According to PET-OMat-S (machine-learned potential), ordered Mg₀.₈Zn₀.₂Se (space group #119) has a volume per atom of 26.3 Å3/atom. According to r²SCAN, Pb₂GeSe₄ (space group #40) has a volume per atom of 28.7 Å3/atom. At the SevenNet-0 (machine-learned potential) level, CsNaCdO₂ (space group #15) shows a volume per atom of 19.8 Å3/atom. According to PET-OMat-S (machine-learned potential), K₂OsBr₆ (space group #12) has a volume per atom of 32.9 Å3/atom. When K2OsBr6 (Fm-3m) is measured, the volume is 30.35 Å³/atom (diffraction). At the PBEsol level, RbKCuAuCl₂Br₄ (space group #119) shows a volume per atom of 28.7 Å3/atom. According to PET-MAD-S 1.6 (machine-learned potential), Pb₇Ga₂ (space group #162) has a volume per atom of 29.1 Å3/atom. According to r2SCAN+D3(BJ), P₂S₃ (space group #14) has a volume per atom of 22.5 Å3/atom. According to PBEsol, LuScV₃O₈ (space group #8) has a volume per atom of 11.0 Å3/atom. At the r2SCAN+D3(BJ) level, NbSn₂Se₃S₃ (space group #8) shows a volume per atom of 24.1 Å3/atom. According to PET-OMat-S (machine-learned potential), Hf₂CuGe (space group #11) has a volume per atom of 17.9 Å3/atom. According to HISS, RuSn₈ (space group #189) has a volume per atom of 25.0 Å3/atom. According to MACE-MPA-0 (machine-learned potential), ordered LaAs₀.₈Sb₀.₂ (space group #12) has a volume per atom of 30.9 Å3/atom. At the r²SCAN level, Cu₃Au₅In (space group #44) shows a volume per atom of 16.1 Å3/atom. According to HSE06, ordered Mg₀.₅Cd₀.₂₅Hg₀.₂₅Se (space group #156) has a volume per atom of 27.8 Å3/atom. At the r²SCAN level, Rb2PdBrCl2I (space group Amm2) shows a volume per atom of 35.9 Å3/atom. At the MACE-MPA-0 (machine-learned potential) level, Mn3Fe9Co2Ni (space group Cm) shows a volume per atom of 11.0 Å3/atom. At the PET-MAD-S 1.6 (machine-learned potential) level, Pb₄SnS₄Te (space group #107) shows a volume per atom of 28.9 Å3/atom. According to r2SCAN0, Ca₂LaInSe₂S₂ (space group #10) has a volume per atom of 27.1 Å3/atom. At the r2SCAN+D3(BJ) level, K3GaH6 (space group Fm-3m) shows a volume per atom of 14.8 Å3/atom. According to r²SCAN, ordered CsKTe₀.₇₅Se₀.₂₅ (space group #107) has a volume per atom of 46.0 Å3/atom. According to r²SCAN, K₂Rb₂CdP₂ (space group #160) has a volume per atom of 38.5 Å3/atom. At the PET-MAD-S 1.6 (machine-learned potential) level, GeSiCSn (space group #25) shows a volume per atom of 18.3 Å3/atom. At the r2SCAN+rVV10 level, VP₂S₆ (space group #146) shows a volume per atom of 21.1 Å3/atom. According to PBEsol, Pt₃Cu₄Al (space group #160) has a volume per atom of 13.3 Å3/atom. At the PBEsol level, Cu3In (space group P63/mmc) shows a volume per atom of 13.7 Å3/atom. At the vdW-DF-cx level, Li4Sr2AsPH2 (space group Amm2) shows a volume per atom of 16.8 Å3/atom. At the r2SCAN+SOC level, ZnSe (space group #225) shows a volume per atom of 18.8 Å3/atom. Experiment gives ZnSe (F-43m) a volume of 22.76 Å³/atom (diffraction). At the HSE06 level, SrHN (space group #63) shows a volume per atom of 15.0 Å3/atom. According to PBEsol, CsSmS₂ (space group #166) has a volume per atom of 29.4 Å3/atom. At the PET-OMat-S (machine-learned potential) level, RbSc₅Se₈ (space group #12) shows a volume per atom of 26.3 Å3/atom. At the r²SCAN level, MgGaAlSe2S2 (space group C2) shows a volume per atom of 23.8 Å3/atom. At the r2SCAN+SOC level, Mg₂InCuAl₃Ge₂ (space group #38) shows a volume per atom of 17.9 Å3/atom.